First-principles data

When a neutral missing Co atom (VCo) in Mn₃Co₈Si₅ (space group Pm3̄m) (periodic cell with 32 atoms) is calculated with r²SCAN, the DOS near EF (about ±0.4 eV) is 0.312 states/eV per atom, the DOS spin polarization near EF is 53.52 %, the net spin magnetic moment per cell is 31.06 μB and the largest atomic spin magnetic moment is 3.333 μB.
When a neutral missing Y atom (VY) (next to 3 P and 2 Se) in Y₈P₄Se₃ (space group C2/m) (periodic cell with 30 atoms) is calculated with v2-sregTM, the DOS near EF (about ±0.4 eV) is 0.378 states/eV per atom.
We ran optB88-vdW on Se substituting for As (site 3 of 3) in Al5BN3As3 (space group P3m1) (1 in 12) and found that its DOS near EF (about ±0.4 eV) is 0.117 states/eV per atom.
We ran PET-OMat-S (machine-learned potential) on MgLaRhGe₂(100) surface (space group I4̄m2) (6.2-Å-thick slab) and found that its surface energy γ is 1.2 J/m².
When Pb₂O₃(001) surface (space group Pnma) (11.7-Å-thick slab) is calculated with HISS (remark: doubtful: it includes the strain energy of another functional's geometry), the surface energy γ is 0.5 J/m².
When BaPtGa(001) surface (space group P2₁3) (13.6-Å-thick slab) is calculated with HSE06, the DOS near EF (about ±0.2 eV) is 0.473 states/eV per atom.
When Co replacing Hg (CoHg) in zinc-blende HgSe (Co doping level: 12.5%) is calculated with LDA+U, the net spin magnetic moment per cell is 2.969 μB and the largest atomic spin magnetic moment is 2.457 μB.
When Sn replacing As (SnAs) (site 1 of 4) in Hf₃Ni₄As₄ (space group P1) (1 out of 12) is calculated with r2SCAN+SOC, the DOS near EF (about ±0.4 eV) is 0.347 states/eV per atom.
Experiment gives NbPt3 (P21/m) a volume of 15.35 Å³/atom (diffraction). When NbPt₃ (space group Pmmn) is calculated with GGA-PBEsol, the cell volume per atom is 15 Å³ per atom.
We ran MGGAC on a neutral H interstitial in In4NP2As (space group Pmm2) (32-atom cell) and found that its DOS near EF (about ±0.4 eV) is 0.110 states/eV per atom.
We ran GGA-PBEsol on Lu replacing Y (LuY) in YTaN₂ (space group R3̄m) (1 out of 7) and found that its substitution energy E_sub is -0.1 eV.
When CsRb₃RhO₄ (space group Cm) is calculated with GGA-PBEsol, the net magnetic moment μ is 0.3 Bohr magnetons per atom.